When C40 VSi2 is calculated with vdW-DF-C09, the density of electronic states g(E) within roughly 0.4 eV on either side of the Fermi level is 0.458 states/eV per atom. We ran PBE+D3(BJ) on As substituting for Te in PtTe2 [P-3m1] (1 in 18) and found that its density of electronic states g(E) within roughly 0.4 eV on either side of the Fermi level is 0.340 states/eV per atom. When ζ′-SnAu5 is calculated with SCAN (remark: doubtful), the density of electronic states g(E) within roughly 0.4 eV on either side of the Fermi level is 0.252 states/eV per atom. When a neutral vacancy on the N sublattice in TaHfCN [R3m, no. 160] (28-atom cell) is calculated with DFT (PBE), the density of electronic states g(E) within roughly 0.4 eV on either side of the Fermi level is 0.321 states/eV per atom. We ran DFT (PBE) on Sb substituting for Cu in a sheet of SnCuO2 (11.1% Sb) and found that its density of electronic states g(E) within roughly 0.4 eV on either side of the Fermi level is 0.205 states/eV per atom. When Si4GeC3 [P-43m] is calculated with LAK (remark: doubtful), the density of electronic states g(E) within roughly 0.4 eV on either side of the Fermi level is 0.076 states/eV per atom. We ran r2SCAN meta-GGA on Zr2Au [I4/mmm] and found that its density of electronic states g(E) within roughly 0.4 eV on either side of the Fermi level is 0.595 states/eV per atom. When a neutral Sb vacancy in GaSb [I-4m2] (32-atom cell) is calculated with r2SCAN meta-GGA, the density of electronic states g(E) within roughly 0.4 eV on either side of the Fermi level is 0.395 states/eV per atom. When Se substituting for Te (site 4 of 5) in Y2Te5 [P21/m] (1 in 20) is calculated with PBE+D3(BJ), the density of electronic states g(E) within roughly 0.4 eV on either side of the Fermi level is 0.217 states/eV per atom. When Al [I4/mmm, no. 139] is calculated with DFT (PBEsol), the density of electronic states g(E) within roughly 0.4 eV on either side of the Fermi level is 0.397 states/eV per atom, the max. Γ phonon freq. (computed cell) is 320.7 cm-1, the direction-averaged Drude plasma frequency is 12.39 eV, the intraband plasma frequency ωp (E ∥ ab) is 12.34 eV, the c-axis Drude plasma frequency is 12.50 eV and the bulk resistivity × MFP, directional mean is 5.075 10⁻¹⁶ Ω m². Measurements on Al (Fm-3m) find a plasma energy of 14.9 eV, a plasma energy of 15 eV, a plasma energy of 14.76 eV (Drude parameter) and a product of resistivity and mean free path of 7.6 10⁻¹⁶ Ω m² (single crystal, by Fuchs' model, residual resistivity against thickness). We ran DFT-LDA on Cl substituting for Te (site 1 of 6) in MoW3S2Te6 [Pm, no. 6] (16.7% Cl) and found that its density of electronic states g(E) within roughly 0.4 eV on either side of the Fermi level is 0.279 states/eV per atom. We ran SCAN on a neutral vacancy on the Al sublattice (site 3 of 5) in Al10MoTi [P312, no. 149] (36-atom cell) (remark: doubtful) and found that its density of electronic states g(E) within roughly 0.4 eV on either side of the Fermi level is 0.563 states/eV per atom. When a neutral vacancy on the Si sublattice (next to 1 Co and 3 Ni) in Ni3CoSi8 [Pmmm, no. 47] (24-atom cell) is calculated with DFT (PBE), the density of electronic states g(E) within roughly 0.4 eV on either side of the Fermi level is 0.254 states/eV per atom. We ran DFT (PBEsol) on Nb substituting for vanadium in cubic V3Si (1 in 24) and found that its density of electronic states g(E) within roughly 0.4 eV on either side of the Fermi level is 1.217 states/eV per atom. When Li15Si4 [I-43d, no. 220] is calculated with DFT (PBE) (remark: doubtful), the density of electronic states g(E) within roughly 0.4 eV on either side of the Fermi level is 0.243 states/eV per atom. We ran DFT (PBE) on Co3Ti2HfGe2Si [Pm, no. 6] and found that its density of electronic states g(E) within roughly 0.4 eV on either side of the Fermi level is 0.724 states/eV per atom. We ran optB88-vdW on AgAl3 [Pm-3m, no. 221] and found that its density of electronic states g(E) within roughly 0.4 eV on either side of the Fermi level is 0.372 states/eV per atom. When a neutral vacancy on the N sublattice (next to 3 Ti and 3 V) in VTiZrN3 [P3m1, no. 156] (24-atom cell) is calculated with DFT (PBE), the density of electronic states g(E) within roughly 0.4 eV on either side of the Fermi level is 0.488 states/eV per atom and the cell spin magnetic moment is 0.058 μB. We ran DFT (PBEsol) on neutral Ni on the Co site in CuNiCo [I4mm, no. 107] (27-atom cell) and found that its density of electronic states g(E) within roughly 0.4 eV on either side of the Fermi level is 1.002 states/eV per atom, its DOS spin polarization near EF is -61.17 %, its cell spin magnetic moment is 18.33 μB and its largest single-site spin moment (m_max) is 1.698 μB. When ZnPtMg [Imma, no. 74] is calculated with DFT (PBE), the density of electronic states g(E) within roughly 0.4 eV on either side of the Fermi level is 0.288 states/eV per atom. We ran DFT (PBEsol) on Sc substituting for Mg in C14 Zn2Mg (1 in 12) and found that its density of electronic states g(E) within roughly 0.4 eV on either side of the Fermi level is 0.271 states/eV per atom. We ran vdW-DF-C09 on Mo2WNbS8 [Pmm2, no. 25] and found that its density of electronic states g(E) within roughly 0.4 eV on either side of the Fermi level is 0.301 states/eV per atom. When a neutral N interstitial in VTaC2 [P4/mmm, no. 123] (32-atom cell) is calculated with r2SCAN meta-GGA, the density of electronic states g(E) within roughly 0.4 eV on either side of the Fermi level is 0.424 states/eV per atom. We ran MS2 on Ti3WO8 [Cmmm, no. 65] (remark: doubtful) and found that its density of electronic states g(E) within roughly 0.4 eV on either side of the Fermi level is 0.472 states/eV per atom. When a neutral O vacancy (next to 2 Ti and 1 V) in TiVO4 [Cmmm] (24-atom cell) is calculated with RPBE, the density of electronic states g(E) within roughly 0.4 eV on either side of the Fermi level is 0.458 states/eV per atom, the DOS spin polarization near EF is 91.62 %, the cell spin magnetic moment is 5.998 μB and the largest single-site spin moment (m_max) is 1.443 μB. We ran DFT (PBEsol) on Ba substituting for Rb in Hg7Rb2 [P-3m1, no. 164] (25% Ba) and found that its density of electronic states g(E) within roughly 0.4 eV on either side of the Fermi level is 0.421 states/eV per atom. When Ni4RhCoMg2C2 [I4/mmm, no. 139] is calculated with DFT (PBE), the density of electronic states g(E) within roughly 0.4 eV on either side of the Fermi level is 0.601 states/eV per atom. We ran r2SCAN meta-GGA on a neutral vacancy on the Hf sublattice in TiZr2HfSi4 [Pm, no. 6] (32-atom cell) and found that its density of electronic states g(E) within roughly 0.4 eV on either side of the Fermi level is 0.401 states/eV per atom. We ran r2SCAN meta-GGA on PtPd2NiSi4 [Pm] and found that its density of electronic states g(E) within roughly 0.4 eV on either side of the Fermi level is 0.263 states/eV per atom. When C15 Al2Sc [Fd-3m, no. 227] is calculated with revTPSS (remark: doubtful), the density of electronic states g(E) within roughly 0.4 eV on either side of the Fermi level is 0.536 states/eV per atom. We ran rev-vdW-DF2 on a neutral vacancy on the S sublattice (next to 3 Ta) in TaCrS4 [P-6m2, no. 187] (24-atom cell) and found that its density of electronic states g(E) within roughly 0.4 eV on either side of the Fermi level is 0.453 states/eV per atom. We ran DFT (PBE) on Pb2Si2Ge3C [Fmm2, no. 42] and found that its density of electronic states g(E) within roughly 0.4 eV on either side of the Fermi level is 0.322 states/eV per atom.